Computed values

Bi2TeS2 in R3m by vdW-DF3-opt2 → formation enthalpy -0.3 eV per atom
AgCuHgGeTe₄ in I-4 by r2SCAN → formation enthalpy -0.1 eV per atom
Mg₆Ir in Cmcm by PBEsol → formation enthalpy -0.2 eV per atom
La₅Sb₃ in P6₃/mcm by r2SCAN → formation enthalpy -1.2 eV per atom [lab value: formation enthalpy = -853.7 kJ/mol (300 K, direct-reaction isoperibol calorimetry)]